r2SCAN+U predicts that FeVMoO$_7$ in Cc has a net magnetic moment of 0.00 μB per atom.
DFT (r2SCAN) predicts that CsFeO2 in Pnma has a density of 4.92 g/cm³ and a cohesive energy of 4.55 eV/atom.
r2SCAN+rVV10 gives KGd$_2$CuSe$_4$ in Cmcm a net magnetic moment of 0.00 μB per atom.
r2SCAN+D4 predicts that Si$_3$H$_3$OBr$_7$·H$_2$O in P1 (non-spin-polarized) has a density of 2.79 g/cm³.
evGW0 from PBE predicts that K2PdBr2F2 in Cmmm has a least direct gap by evGW0 of 3.72 eV.
DFT (r2SCAN) gives α-TiNI a density of 4.82 g/cm³.
DFT (r2SCAN) predicts that KPd$_4$S$_8$ in P-1 has a formation energy of -0.42 eV per atom.
DFT (r2SCAN) gives Rb$_2$Au$_3$ in R-3m a density of 8.56 g/cm³, a cohesive energy of 2.64 eV/atom and a states at Fermi level of 0.289 per eV per atom.
hybrid DFT (HSE06) gives cubic CsLiMoO$_4$ a calculated band gap of 6.12 eV. In the lab, CsLiMoO4 (F-43m) shows an optical gap of 4.2 eV (single crystal, optical absorption edge).
r2SCAN+rVV10 gives LiNbSe$_2$ in P31m a net magnetic moment of 0.00 μB per atom.
DFT (r2SCAN) predicts that ThPdPb in F-43m has a volume of 26.7 Å³ per atom.
r2SCANh predicts that Li$_2$PtO$_3$ in C2/m has a volume of 9.2 Å³ per atom.
DFT (PBE) gives Fe$_2$CoIr in Fm-3m a formation energy of -0.01 eV per atom.
DFT (r2SCAN) gives NaLuP$_2$S$_6$ in P-1 a net magnetic moment of 0.00 μB per atom.
the RPA on formation and cohesion (on PBEsol's orbitals) predicts that CsCl-type MgPd in Pm-3m has a formation energy by the RPA of -0.74 eV per atom and a cohesive energy by the RPA of 3.20 eV per atom.
DFT (PBE) predicts that RbBaUTe$_3$ in C2/m has a volume of 41.1 Å³ per atom.